DFT results

rigid-ion Morse (force field) run on ilmenite-type MgSnO3 (R-3), +0.75% uniaxial strain along [0001] finished: total energy per atom referenced to zero strain = 0.384 meV/atom, uniaxial stress (tension positive) = 1.407 GPa
SevenNet-l3i5 (machine-learned potential) run on SrAl2HfO6 (R32), at 4 GPa finished: volume = 10.1 Å3/atom
GGA-PBEsol run on NiPd (R3̄m), -2% (0001) biaxial strain finished: volume = 12.4 Å3/atom
MACE-MPA-0 (machine-learned potential) run on Al₂InP₃ (Pmm2), -2.4% (010) biaxial strain finished: total energy per atom referenced to zero strain = 13.68 meV/atom, average in-plane normal stress (+ tensile, − compressive) = -4.038 GPa
DFT-LDA run on CdGeIn₂O₆ (P6̄m2), at p = 2.5 GPa finished: mean density of states in a window of roughly ±0.2 eV centred on EF = 0.089 states/eV per atom
WC run on Br₃ClMgNi, two-dimensional structure finished: E_vac − E_VBM = 6.19 eV
PBE+D3(BJ) run on ordered TiS₁.₇₅Te₀.₂₅ (Pm), +1% (001) biaxial strain finished: calculated band-gap energy = 0.00 eV
PET-OMat-S (machine-learned potential) run on N₈Si₃Zr₃ (R3) finished: elastic tensor component C44 = 81.77 GPa, Poisson's ratio from the Hill-averaged bulk and shear moduli = 0.282, polycrystalline P-wave velocity = 7.289 km s⁻¹, polycrystalline shear wave velocity = 4.018 km s⁻¹, θD from elastic constants = 581.7 K
GGA-PBE run on HfO₉Pb₃Zr₂ (P4/mmm), at the lattice parameters of Ba₃HfZr₂O₉ finished: average nearest-neighbor distance = 2.282 angstrom, mean distance d_avg of the 12 nearest atoms from the Pb site = 2.987 angstrom
GGA-PBE run on β-silicon nitride, +1.5% uniaxial strain parallel to [0001] finished: frequency of the lowest Γ-point optical mode (negative values denote imaginary frequencies) = 173.7 1/cm
GGA-PBEsol run on GeMn₃ (Pm3̄m) finished: crystallographic density Dx = 8.500 g cm⁻³, average nearest-neighbor distance = 2.541 angstrom, lattice parameter along the a axis = 3.593 angstrom, mean distance d_avg of the 12 nearest atoms from the Mn site = 2.541 angstrom
GGA-PBE run on Ca₃Cl₂Cu₂O₄ (I4/mmm), +1% (001) biaxial strain (remark: doubtful) finished: mean density of states in a window of roughly ±0.4 eV centred on EF = 0.154 states/eV per atom
GGA-PBE run on NbO₄Zr (Pmc2₁) finished: volume = 11.6 Å3/atom
GGA-PBEsol run on rock-salt TiN (Fm-3m), -0.75% biaxial strain in the (110) plane finished: mean density of states in a window of roughly ±0.2 eV centred on EF = 0.413 states/eV per atom, avg. Fermi velocity vF = 7.173 10⁵ m/s
MACE-MPA-0 (machine-learned potential) run on InLi₂Si (P6₃/mmc), at p = 2 GPa finished: volume = 19.0 Å3/atom
GGA-PBEsol run on beta′-NbRu, uniaxial [110] strain of +1%, laterally clamped finished: frequency of the lowest Γ-point optical mode (negative values denote imaginary frequencies) = 133.5 1/cm
HSE run on ordered CdTe₀.₅Se₀.₅ (P4̄m2), -4.5% (001) biaxial strain finished: calculated smallest direct gap = 1.153 eV
TPSS run on Li6O2ClBr (P4/mmm), +1% biaxial strain in the (001) plane (remark: doubtful) finished: average electron effective mass = 0.43 m₀
GFN1-xTB (tight binding) run on ordered Sn₀.₅Si₀.₅ (F4̄3m), -4.5% (111) biaxial strain finished: volume = 26.1 Å3/atom
DFT-LDA run on Cs₂I₆PbSn (P4/m), at p = 4 GPa finished: lattice parameter along the a axis = 7.981 angstrom, c-axis lattice parameter = 6.011 angstrom, crystallographic density Dx = 5.869 g cm⁻³, average nearest-neighbor distance = 3.078 angstrom
mBJ run on CHf₂O₆ (C2) finished: average electron effective mass = 1.83 m₀
GGA-PBEsol run on ScN (P63/mmc) finished: calculated smallest direct gap = 1.025 eV [expt.: ScN (rock-salt, Fm-3m): smallest direct gap 2.1 eV]
GGA-PBE run on ordered Mg₀.₅Zn₀.₅WO₄ (P2), +3% (001) biaxial strain finished: frequency of the lowest Γ-point optical mode (negative values denote imaginary frequencies) = 70.64 1/cm, ⟨ε∞⟩ = 4.651, direction-averaged n(0) = 2.157
GGA-PBE run on monoclinic ZrO2 (P21/c), +3% biaxial strain in the (001) plane finished: calculated band-gap energy = 3.56 eV [expt.: unstrained ZrO2 (P21/c): band gap 5.5 eV]